## AgSnTeO6 (C2/c)
r²SCAN results
mean atomic volume: 13 Å³ per atom

## YbNiGe2 (Immm)
r²SCAN results
mean atomic volume: 17 Å³ per atom
observed: volume = 16.98 Å³/atom (293 K, diffraction)

## Na2USe4 (Cmmm)
r2SCAN+rVV10 results
mean atomic volume: 29 Å³ per atom

## orthorhombic La₂PtAuZn₄ (#38)
r²SCAN results
mean atomic volume: 20 Å³ per atom